[B1WC] Na2Ta2Se3S (P3m1): calculated band gap Eg = 1.12 eV
[DFT (LDA)] AlCo₂GaMn₂Ti₂ (P-4m2): density of states within about 0.2 eV of the Fermi energy = 1.065 states/eV per atom, spin polarisation of the electronic states near the Fermi level = -81.34 %, modulus of rigidity (Hill average) = 106.8 GPa, VRH-averaged elastic modulus E = 274.8 GPa, elastic constant C11 = 363.0 GPa, elastic constant C12 = 125.1 GPa
[hybrid DFT (HSE06)] CaCoF5 (C2/m): calculated band gap Eg = 4.41 eV
[GFN1-xTB (tight binding)] Sn2Ge11Si (R3m): density of states within about 0.4 eV of the Fermi energy = 0.189 states/eV per atom
[DFT-PBEsol] Mg2Cd2ZnSe5 (Cm): average nearest-neighbor distance at the 4-coordinate Se site = 2.573 Å
[DFT-PBEsol] CdCsPrSe₃ (Cmcm), ε_biax = -3% in the (001) plane: volume per atom = 30.3 Å³ per atom; vs experiment: unstrained CdCsPrSe3 (Cmcm): volume = 32.43 Å³/atom (153 K, diffraction)
[MACE-MPA-0 (machine-learned potential)] Pb₂SSn₄Te₅ (P3m1), +1.5% strain applied along the [11-20] axis: strain energy per atom = -0.013 meV atom⁻¹, uniaxial tensile stress (negative in compression) = 0.548 GPa
[optPBE-vdW] C₁₀H₆N₂O₄ (P-1), at a pressure of 1.5 GPa: calculated direct gap Eg,dir = 1.897 eV
[DFT-PBE] B₆Co₁₃Fe₈Zr₂ (Fm-3m): volume per atom = 10.4 Å³ per atom
[BEEF-vdW] EuNiPb₃ (I4mm): magnetic moment = 1.40 μB per atom
[MACE-MPA-0 (machine-learned potential)] Ga2AsBi (I-42d): bulk modulus B = 47 GPa
[rVV10] C24H16 (P21), at 8 GPa: wavenumber of the lowest-lying optical phonon at the Brillouin zone centre (negative if imaginary) = 46.63 1/cm
[Stillinger-Weber (force field)] Cd₄HgSe₂Te₃ (R3m): modulus of rigidity (Hill average) = 21.79 GPa, VRH-averaged elastic modulus E = 56.54 GPa, elastic constant C11 = 77.68 GPa, elastic constant C12 = 31.82 GPa, elastic constant C13 = 29.47 GPa, elastic constant C33 = 81.30 GPa
[rMS-RPBEl] CoMn (P4/mmm): volume per atom = 10.8 Å³ per atom
[DFT (LDA)] CaAu3Ni2 (P6/mmm), on the lattice of BaAu3Ni2: calculated band gap Eg = 0.00 eV
[HSE06+BSE] BeLi₂Se₄Sn (I-4): refractive index n at 589 nm with electron-hole interaction = 2.778